Computed values

With r2SCAN+rVV10, we obtain for BaSr<sub>2</sub>I<sub>6</sub> (barium strontium iodide) (space group R-3m) a reciprocal of the direction-averaged inverse hole effective mass of 0.803 mₑ.
With HSE06, we obtain for Ga<sub>3</sub>AsSb<sub>2</sub> (space group P3m1) a calculated energy gap of 0.0 eV.
Calculations on Sn5Si2C (space group P3m1) with HSE06 yield an atomic volume of 26 Å^3/atom.
Calculations on Sr<sub>4</sub>Ti<sub>3</sub>O<sub>10</sub> (strontium titanium oxide) (space group I4/mmm) (biaxially strained by -0.5% in the (001) plane) with r2SCAN yield a lowest q = 0 optical phonon frequency ν<sub>opt</sub> (minus sign if imaginary) of 73.48 1/cm, an ε<sub>∞</sub> (isotropic average) of 5.096, a directionally averaged long-wavelength refractive index of 2.257 and an extraordinary minus ordinary refractive index of -0.045. As measured, unstrained Sr4Ti3O10 (I4/mmm) has an electronic permittivity of 4.7 (powder, infrared reflectivity fit).
With LDA, we obtain for ScTeSe (space group Cm) an atomic volume of 25 Å^3/atom.
Calculations on Sn<sub>6</sub>SiO<sub>8</sub> (space group F-43m) with r2SCAN yield an ε<sub>∞</sub> (isotropic average) of 5.018, a directionally averaged long-wavelength refractive index of 2.240 and an extraordinary minus ordinary refractive index of 0.000.
Calculations on LiBiSSe (space group R3m) with HSE06 yield a calculated E<sub>g</sub> (direct) of 1.833 eV.
Calculations on MgTl<sub>2</sub>Se<sub>4</sub> (magnesium thallium selenide) (space group R-3m) (using the MgIn<sub>2</sub>Se<sub>4</sub> cell parameters) with r2SCAN+D3(BJ) yield a mean nearest-neighbour distance of 2.615 Å and a ⟨d<sub>NN</sub>⟩ (Tl site, 4-fold coordination) of 2.657 Å.